Simulation summary

Measurements on AlGdO3 (Pnma) find a bulk modulus of 191 GPa (orthorhombic perovskite, single crystal, single-crystal XRD). Within hybrid HSE06, Reuss's bound at 300 K, AlGdO3 perovskite in No. 62 is found to have a HSE06 bulk modulus (Reuss average) at 300 K of 192.9 GPa.

Within DFT-r2SCAN, GaRu2Tc in No. 225 is found to have a modulus of rigidity of 120 GPa and a Young's modulus E of 311 GPa.

Within HSEsol, of the electrons alone, at long wavelengths, BaO2Zn in No. 152 is found to have a linear birefringence of 0.009 and an index of refraction of 1.910.

Within DFT-r2SCAN, the AlPb2Zr5(111) surface in No. 140 is found to have a surface energy γ of 1.61 J m⁻².

Within r2SCAN+rVV10, CuGaHg2Te4 in No. 121 is found to have a compression modulus of 49 GPa.

Mg4TiN4 in Cmcm (temperature: 900, bands: hse06, carriers: holes, doping: 19) was studied in r2SCAN's bands fitted to HSE06's (with spin-orbit coupling), where its bandgap of the input band structure (HSE06 with SOC) equals 3.11 eV.

Within DFT-r2SCAN, the Cd2O5Si(010) surface in No. 44 is found to have a surface energy γ of 0.82 J m⁻².

GaLa3Te2 in No. 12 was studied in DFT-HSE06, where its volume per atom equals 33.3 Å3/atom.